Computed values

compound & symmetry & case & measured & theory & remark & result \\
\hline
B4 Sc1 W2 & Immm, no. 71 & - & - & PET-OMAD-S (machine-learned potential) & without LO-TO splitting & highest phonon wavenumber at q = 0 (without LO–TO splitting) 731 cm⁻¹ \\
rock-salt InAs & Fm$\bar{3}$m, no. 225 & - & InAs (cubic, F-43m): band gap = 0.36 eV (300 K) & WC & - & calculated electronic band gap 0.00 eV \\
Mg1 S2 Se2 Zn3 & Pm, no. 6 & - & - & PBEsol & - & minimum optical phonon frequency ω$_{min}$ at the Γ point (imaginary modes negative) 54.49 cm⁻¹ \\
HfTiMoCu & P4mm & on the lattice of HfTiMoPd & - & TM & - & calculated electronic band gap 0.00 eV \\
Bi1 O2 S1 Sc1 & P4mm, no. 99 & - & - & DD-RSH-CAM & - & calculated electronic band gap 2.86 eV \\
Cu1 Ga5 Zr3 & P$\bar{6}$2m, no. 189 & - & - & vdW-DF-cx & doubtful: it includes the strain energy of another functional's geometry & enthalpy of formation -0.53 eV/atom \\
Mg1 O3 Zn2 & I4/mmm, no. 139 & +1.6% (001) biaxial strain, out-of-plane dimension fixed & Mg1 O3 Zn2 (alloy, P63mc): band gap = 3.99 eV (film, optical transmission) & LDA & - & calculated minimum direct band gap 2.457 eV \\
Y2IrSi & Amm2 & - & - & r²SCAN+rVV10 & - & volume 21.8 Å³/atom \\
BaCaMo4O8 & Amm2 & +1.2% uniaxial strain along [001] & - & r2SCAN & - & first-shell Ca bond distance (max.) 2.602 Å \\
Al5C3N & P63mc & +3% biaxial strain in the (10-10) plane & - & r2SCAN & - & ε(0) 15.3 \\
Mg4CoNiO6 & C2/m & - & - & rigid-ion Morse (force field) & - & speed of sound (shear waves, polycrystal) 4.741 km s⁻¹; θ$_D$ from the mean sound velocity 740.6 K \\
La1 Pd2 Y1 & P4/mmm, no. 123 & - & - & optPBE-vdW & - & DOS within ~0.2 eV of E$_F$ 0.840 states/eV per atom; avg. Fermi velocity v$_F$ 4.486 10⁵ m/s \\
Ag1 Pd1 Sc2 & Immm, no. 71 & - & - & r²SCAN+D3(BJ)-ATM & - & volume 18.6 Å³/atom \\
Cd1 Pd1 Y2 & P4/mmm, no. 123 & - & - & PBEsol+DMFT & - & maximum long-time d-shell magnetic moment in the paramagnetic phase 0.000 Bohr magnetons; maximum instantaneous local moment of a d shell 0.755 Bohr magnetons; QP mass enhancement 1.004 \\
Hf2TaNb3N6 & R32 & - & - & WC & - & DOS within ~0.4 eV of E$_F$ 0.316 states/eV per atom \\
Ag1 Ga2 Ge1 & P4/mmm, no. 123 & - & - & HSE06 & without LO-TO splitting & highest phonon wavenumber at q = 0 (without LO–TO splitting) 142 cm⁻¹ \\